Calculated properties

- CuNiCo4 (F-43m), fixed TiNiCo4 cell: DFT (LDA) computed band-gap energy 0.00 eV
- Heusler MnCo2Si (Fm-3m): SCAN atomic volume 10.8 A^3/atom [experiment: volume 11.09 Å³/atom (diffraction)]